DFT results

La3PbN (space group Pm-3m), at 1 GPa / PBE+D3 (remark: without LO-TO splitting) / top zone-centre optical mode 320 cm^-1
GaSb (space group P63mc), on the lattice of InSb / DFT (PBE) (remark: doubtful) / G_VRH 20.18 GPa / polycrystalline Young's modulus (Hill) 42.24 GPa / stiffness matrix element C11 43.93 GPa / stiffness matrix element C12 2.32 GPa / stiffness matrix element C13 -0.32 GPa / stiffness matrix element C33 48.51 GPa [measured: unstrained GaSb (phase not stated): shear modulus 34.2 GPa (isotropic average); unstrained GaSb (sphalerite, F-43m): Young's modulus 76 GPa]
CsI₃Pb (space group #38) / DFT (PBE) / computed band gap 1.41 eV
GeO₂ (space group #141) / DFT (LDA) / computed band gap 2.73 eV [measured: GeO2 (rutile, P42/mnm): band gap 4.6 eV (single crystal, spectroscopic ellipsometry)]